DFT results

Within DFT-r2SCAN, half-Heusler TiPtGe (F-43m) (-1.5% biaxial strain parallel to (110)) is found to have a wavenumber of the lowest-lying optical phonon at the Brillouin zone centre (negative if imaginary) of 197.9 cm⁻¹, a mean high-frequency relative permittivity of 17.26 and an orientationally averaged refractive index in the long-wavelength limit of 4.155.
Within DFT-r2SCAN, calcite-type MgCO3 is found to have a wavenumber of the lowest-lying optical phonon at the Brillouin zone centre (negative if imaginary) of 222.7 cm⁻¹, a directionally averaged lattice thermal conductivity κ_L at 300 K of 18.39 W/m-K, a lattice thermal conductivity κ_⊥ (normal to c) at 300 K of 18.42 W/m-K, a c-axis component of the lattice thermal conductivity tensor at 300 K of 18.31 W/m-K and a mean κ_lat of the monoisotopic crystal at T = 300 K of 18.88 W/m-K. Experimentally, it has a thermal conductivity of 7.32 W/(m K) (polycrystal, 99% dense, 308 K, steady state), a thermal conductivity of 5.83 W/(m K) (magnesite, polycrystal, 298 K) and a thermal conductivity of 5.83 W/(m K) (magnesite, polycrystal, 298 K, average over crystal orientations).
Within DFT-PBEsol, Cd3SnS3Se (R3m) is found to have a wavenumber of the lowest-lying optical phonon at the Brillouin zone centre (negative if imaginary) of 52.74 cm⁻¹.
Within DFT-PBEsol, rock-salt InP ((110) plane strained biaxially by +1%, remaining dimensions unchanged) is found to have a wavenumber of the lowest-lying optical phonon at the Brillouin zone centre (negative if imaginary) of 153.0 cm⁻¹.